Simulation summary

TaVO5 [Pnma, orthorhombic], lead dopant on a vanadium site (Pb_{V}), site fraction 1/4 by HSE06 hybrid DFT => calculated largest eigenvalue gap in the neighborhood of the Fermi level 2.223 eV, calculated highest occupied to lowest unoccupied eigenvalue gap 2.223 eV, M_tot per cell 1 μB, maximum local spin moment 0.788 μB
Hf3RhAu2Al3 [P-62m, hexagonal] by DFT (PBEsol) => formation energy per atom -0.74 eV/atom
BaMgCuAs2 [I-4m2, tetragonal], (100) face, 6.3 Å thick by r2SCAN meta-GGA => surface energy 0.88 J/m2
CaSiN2 [I-42d, tetragonal], bismuth dopant on a silicon site (Bi_{Si}), site fraction 1/16 by OFR2 (remark: doubtful: it includes the strain energy of another functional's geometry) => energy of substitution 6.77 eV
LaLuO3 [C2/m, monoclinic] by r2SCAN meta-GGA (remark: doubtful: the cell and its end members may not have kept one structure) => excess enthalpy over a mechanical mixture of P-3m1 Lu2O3 and P-3m1 La2O3 45.95 meV per atom
CsHS [I4/m, tetragonal], (101) face, 6.0 Å thick by HSE06 hybrid DFT => calculated bandgap 4.10 eV
LaAu6Si2 [P4/mmm, tetragonal], gallium dopant on a silicon site (Ga_{Si}), site fraction 1/8 by r2SCAN meta-GGA => lattice parameter a 4.406 Å, length of lattice vector c 8.704 Å, average distance from the impurity site to the 5 nearest atoms 2.552 Å, relative change in mean atomic volume 0.548 %
TaCuAl2 [P4/mmm, tetragonal], neutral antisite copper on the aluminum sublattice (Cu_{Al}), pure-element reservoirs, 32-atom supercell by HSE06 hybrid DFT (remark: doubtful: it includes the strain energy of another functional's geometry) => energy of formation 0.67 eV
Ge2Si [P31m] by LAK => calculated largest eigenvalue gap in the neighborhood of the Fermi level 0.744 eV, calculated highest occupied to lowest unoccupied eigenvalue gap 0.744 eV
C15 Laves phase TaV2 by PBEsol+DMFT => highest long-lived on-site d-electron moment in the paramagnetic (PM) phase 0.225 μB, highest instantaneous on-site magnetic moment of the d electrons 1.869 μB
Sr3CaZr4N8 [C2/m, monoclinic] by HSE03+SOC => electronic density of states near the Fermi level (within about 0.4 eV) 0.091 states/eV per atom
MgCu6Al [P-6m2, hexagonal], neutral antisite magnesium on the copper sublattice (Mg_{Cu}) (site 2 of 2), 24-atom simulation cell by r2SCAN meta-GGA => electronic density of states near the Fermi level (within about 0.4 eV) 0.294 states/eV per atom
HgSnS [P3m1] by DFT (PBEsol) (remark: doubtful: it relaxed to a cell whose proportions differ from the given one's by over 8%) => formation energy per atom -0.24 eV/atom
HfPt2 [I4/mmm], (001) surface, 13.0 Å film by HSE06 hybrid DFT => calculated bandgap 0.00 eV
PdCo3SiGe3 [Cm, monoclinic], indium dopant on a palladium site (In_{Pd}), site fraction 1/4 by r2SCAN meta-GGA => lattice parameter a 11.87 Å, unit-cell parameter b 3.546 Å, length of lattice vector c 5.601 Å, average nearest-neighbor distance at the doped site 2.483 Å, relative change in mean atomic volume 2.739 %
GaAl2As3 [Cmc2_1, orthorhombic] by DFT (PBEsol) => bulk modulus K 72 GPa
galena (PbS) by DFT (PBEsol) => cell volume per atom 25.7 Å3/atom; vs experimental value: volume = 26.15 Å³/atom (diffraction)
BaSrAu2As2 [I-4m2, tetragonal] by r2SCAN meta-GGA => cell volume per atom 26.5 Å3/atom
HfWSi [Pnma], Ru substituting for Hf, 1 in 8 by HSE06 hybrid DFT => electronic density of states near the Fermi level (within about 0.4 eV) 0.293 states/eV per atom
RuCo2Ni [P-6m2, hexagonal], (11-20) face, 6.4 Å thick by SevenNet-l3i5 (machine-learned potential) => surface energy 2.51 J/m2
SrMg5 [P6/mmm, hexagonal], barium dopant on a strontium site (Ba_{Sr}), site fraction 1/12 by r2SCAN meta-GGA => electronic density of states near the Fermi level (within about 0.4 eV) 0.558 states/eV per atom
BaSrW2O8 [I-4m2, tetragonal], (100) face, 3.9 Å thick by HISS+SOC => calculated E_g (direct) 6.983 eV
Ir7Rh3 [C2/m, monoclinic], (010) face, 5.7 Å thick by r2SCAN meta-GGA => nearest-neighbor distance averaged over all atoms 2.636 Å, extent of the slab's atomic coordinates along the surface normal 3.694 Å, closest atom–atom distance 2.626 Å
IrB3 [P-6m2, hexagonal], (11-20) face, 5.8 Å thick by HSE06 hybrid DFT (remark: doubtful) => electronic density of states near the Fermi level (within about 0.2 eV) 0.247 states/eV per atom
CuAlGe [F-43m], (110) surface, 8.1 Å film by DFT (PBEsol) => surface energy 1.07 J/m2
Hg3STe2 [I-4m2], (100) surface, 6.7 Å film by HSE06 hybrid DFT => calculated E_g (direct) 1.141 eV
ZrV4Ru5 [P4/mmm, tetragonal] by r2SCAN+D3(BJ) => cell volume per atom 14.0 Å3/atom
Pd3Ni2 [C2/c, monoclinic], (110) face, 8.2 Å thick by r2SCAN meta-GGA => electron work function 4.73 eV
Sc3AsTe3 [P2_1/m, monoclinic], (010) face, 3.9 Å thick by DFT (PBEsol) => surface energy 0.71 J/m2
Ca3Cu7Zn2 [C2/m, monoclinic], neutral copper vacancy (V_{Cu}) (7-fold site), 36-atom simulation cell by HISS => electronic density of states near the Fermi level (within about 0.4 eV) 0.355 states/eV per atom
AgAl3 [P4/nmm, tetragonal], (110) face, 8.1 Å thick by HSE06 hybrid DFT => electron work function 4.50 eV
LiBa5Nb4O15 [R-3m, rhombohedral], neutral oxygen vacancy (V_{O}) (site 3 of 3), 25-atom simulation cell by DFT (PBEsol) => electronic density of states near the Fermi level (within about 0.4 eV) 0.246 states/eV per atom